Computed values

Nb4W5 (space group P-3m1) by HSE06 -> bulk modulus B 259 GPa
In2SnF4 (space group No. 139) by rev-vdW-DF2 -> density ρ 5.301 g/cm³, mean nearest-neighbour (NN) spacing 2.482 Å, lattice parameter a 4.091 Å, cell parameter along the c axis 15.88 Å, average Sn-site bond length (8 nearest neighbors) 2.523 Å
MgFeRh4Al2 (space group No. 123) by PBEsol -> electronic DOS in a window of about ±0.2 eV centered on the Fermi energy 0.209 states/eV per atom, spin polarisation in the vicinity of the Fermi level 18.14 %, shear modulus (VRH average) 105.5 GPa, VRH Young's modulus 268.1 GPa, stiffness matrix element C11 343.8 GPa, stiffness matrix element C12 112.6 GPa
K4Na2AsBi (space group No. 187) by HSE06 -> electron effective mass 0.10 m_0
Rb2CuNiCl6 (space group No. 164), biaxially strained by +1% in the (0001) plane by MGGAC -> spin polarisation in the vicinity of the Fermi level -100 %, maximum local spin moment 1.650 μB
cotunnite (PbCl2) (space group No. 62), +2.25% shear, axes [010] and [100] by PET-OMAD-S (machine-learned potential) -> E(ε) − E(0) 0.837 meV/atom, shear stress σ_s 0.465 GPa
AgBi2S3F (space group P21/m) by PET-MAD-S 1.6 (machine-learned potential) -> bulk modulus B 38 GPa
ordered Sn1.5Si2.5GeC3 (space group No. 156) by r2SCAN+rVV10 -> computed energy gap 0.0 eV
MgV2O6 (space group P-31m) by HSE06 -> mean atomic volume 10 Å³/atom; vs experimental value: MgV2O6 (C2/m): volume = 11.28 Å³/atom (diffraction)
ZrPd2Ge3 (space group No. 139) by r2SCAN -> formation energy -0.4 eV/atom
FeIr3 (space group No. 221), +0.8% uniaxial strain parallel to [001] by LDA -> electronic DOS in a window of about ±0.4 eV centered on the Fermi energy 1.114 states/eV per atom, maximum local spin moment 2.146 μB
ordered Cs2Cd0.5Zn0.5Sn (space group No. 12) by optB86b-vdW -> hole effective mass (harmonic mean over directions) 0.586 m_0
Ba2In3GaO8 (space group P3) by LDA+U -> electron effective mass 0.29 m_0
LaGaWO6 (space group P312) by r2SCAN -> formation energy -2.7 eV/atom
Fe5Co2Sn (space group No. 139) by PBEsol -> polycrystalline shear wave velocity 2.615 km s⁻¹, Debye temperature from elastic constants 382.1 K
HfTi2P4 (space group No. 71) by BLYP -> electronic DOS in a window of about ±0.2 eV centered on the Fermi energy 0.453 states/eV per atom
VNbO4 (space group I-4m2) by LDA -> electronic DOS in a window of about ±0.2 eV centered on the Fermi energy 0.609 states/eV per atom, spin polarisation in the vicinity of the Fermi level 90.45 %, maximum local spin moment 1.487 μB
AgSbSn (space group No. 166) by AM05 -> reflectivity R(λ = 589 nm) 83.45 %, n(589 nm) 1.173, Im(ñ) at 589 nm 4.862, n(193 nm) 0.692, Im(ñ) at 193 nm 1.942
BiAsSb2S3Te3 (space group No. 6), lattice fixed to that of ScBiSb2S3Te3 by rev-vdW-DF2 -> reflectivity R(λ = 589 nm) 64.39 %, n(589 nm) 5.139, Im(ñ) at 589 nm 4.476, n(193 nm) 1.228, Im(ñ) at 193 nm 1.438
CeSF (space group No. 129), biaxially strained by +0.75% in the (001) plane by PBEsol (remark: doubtful) -> electronic DOS in a window of about ±0.2 eV centered on the Fermi energy 2.407 states/eV per atom
Hf2ZrTiO8 (space group Pm), +2% uniaxial strain along [001] by r2SCAN -> hole effective mass (harmonic mean over directions) 2.922 m_0
CrCoFe6 (space group No. 139) by r2SCAN (remark: doubtful; without LO-TO splitting) -> highest Γ-point phonon frequency 293 cm-1
Ta2SnSe4 (space group No. 44), biaxially strained by +1.2% in the (100) plane by SevenNet-0 (machine-learned potential) -> mean atomic volume 25 Å³/atom
LiYbSi (space group No. 187) by PBEsol -> electronic DOS in a window of about ±0.2 eV centered on the Fermi energy 0.562 states/eV per atom